{"formula": "AlYC", "sg": "Cmcm, #63", "xc": "LDA", "calculated band gap [eV]": 0.00}
{"formula": "FeCoPd4Ni10", "sg": "C2/m", "case": "+1% uniaxial strain along [010], other dimensions held", "xc": "BEEF-vdW", "calculated band gap [eV]": 0.00}
{"formula": "CdPb₄S₅", "sg": "Immm, #71", "xc": "HSE06", "calculated band gap [eV]": 1.06}
{"formula": "ordered Mg₀.₂₅Cd₀.₇₅S₀.₂₅Se₀.₇₅", "sg": "P3m1, #156", "case": "(0001) in-plane biaxial strain of -4.5%, no out-of-plane cell relaxation", "xc": "r²SCANh", "calculated band gap [eV]": 2.17}
{"formula": "InAg₄Mn₃", "sg": "I4/mmm, #139", "case": "using the Mn₃Pd₄In cell parameters", "xc": "PBEsol", "calculated band gap [eV]": 0.00}
{"formula": "Pd2B", "sg": "P63/mmc", "xc": "HSE06", "calculated band gap [eV]": 0.00}
{"formula": "MoWNbS₆", "sg": "P3m1, #156", "case": "+3% [112̄0] uniaxial strain, lateral dimensions fixed", "xc": "r²SCAN+D3(BJ)", "calculated band gap [eV]": 0.00}
{"formula": "NbVO₄", "sg": "P2₁/m, #11", "case": "+2.25% [001]/[100] shear strain", "xc": "SCAN", "calculated band gap [eV]": 0.16}
{"formula": "AlCu₂Co₂Ir", "sg": "Imm2, #44", "xc": "v2-sregTM", "calculated band gap [eV]": 0.00}
{"formula": "α-V₂Mg₂O₇", "case": "uniaxial strain ε = -2% along [010]", "xc": "r²SCAN+D3(BJ)-ATM", "calculated band gap [eV]": 3.58}
{"formula": "GaNaSb", "sg": "C2/m, #12", "xc": "PBEsol", "calculated band gap [eV]": 0.00}
{"formula": "HgPb₅S₃Te₃", "sg": "P3m1, #156", "xc": "r²SCANh", "calculated band gap [eV]": 0.94}
{"formula": "ordered Pb₂ZnSe₂.₅Te₀.₅", "sg": "P3m1, #156", "xc": "WC", "calculated band gap [eV]": 0.45}
{"formula": "Cu₂TlCsCl₄", "sg": "I222, #23", "xc": "TASK", "calculated band gap [eV]": 3.66}
{"formula": "CoNi4Cu2", "sg": "C2/m", "xc": "PBEsol+DMFT", "calculated band gap [eV]": 0.00}
{"formula": "GaMn₂VO₆", "sg": "R3, #146", "xc": "r2SCAN", "calculated band gap [eV]": 0.00}
{"formula": "TaNi₂LuO₆", "sg": "R3, #146", "xc": "PBEsol", "calculated band gap [eV]": 0.96}
{"formula": "ThCs₂Cl₆", "sg": "Fm3̄m, #225", "xc": "PBEsol", "calculated band gap [eV]": 4.90}
{"formula": "Ni₂CoFe", "sg": "I4/mmm, #139", "case": "(001) in-plane biaxial strain of +2.4%, no out-of-plane cell relaxation", "xc": "PBEsol", "calculated band gap [eV]": 0.00}
{"formula": "Mn₃CrTa₂", "sg": "R3̄m, #166", "case": "parallel spin alignment", "xc": "PBEsol", "calculated band gap [eV]": 0.00}
{"formula": "ZrNb₂Pb₃O₉", "sg": "P3̄m1, #164", "xc": "HSE06", "calculated band gap [eV]": 0.00}
{"formula": "AlFe₃Ti₂", "sg": "P4/mmm, #123", "case": "uniaxial strain ε = +1% along [001]", "xc": "HSE06", "calculated band gap [eV]": 0.00}
{"formula": "TaP", "sg": "I4₁md, #109", "xc": "HSE06", "calculated band gap [eV]": 0.00, "measured": "band gap 0 eV (metallic, no gap)"}
{"formula": "PAt₃", "sg": "R3̄, #148", "xc": "HSE06+D3(BJ)", "calculated band gap [eV]": 2.19}